Calculated properties

- strontium oxide (SrO) in No. 194: PBE0 cell volume per atom 17.0 A^3/atom; vs measured: SrO (Fm-3m): volume 14.99 Å³/atom (diffraction)
- iron chromium oxide (FeCrO₃) in No. 161: PBE+U cell volume per atom 10.2 A^3/atom
- lanthanum yttrium copper oxide (La₂YCu₃O₈) in No. 123: DFT (r2SCAN) cell volume per atom 11.6 A^3/atom
- sodium tetrachlorocobaltate (Na₂CoCl₄) in No. 62: r2SCAN+rVV10 cell volume per atom 24.2 A^3/atom
- zirconium niobium iodide (ZrNbI₅) in No. 2: r2SCAN+D4 cell volume per atom 34.5 A^3/atom
- Mg-Ni-Be compound Mg₂Ni₃Be in No. 194: DFT (r2SCAN) cell volume per atom 12.3 A^3/atom
- Ti-Ni-Al compound Ti₂Ni₄Al₃ in No. 166: DFT (PBE) cell volume per atom 13.7 A^3/atom
- aluminum tin oxide (Al₂SnO₅) in No. 15: DFT (r2SCAN) cell volume per atom 10.0 A^3/atom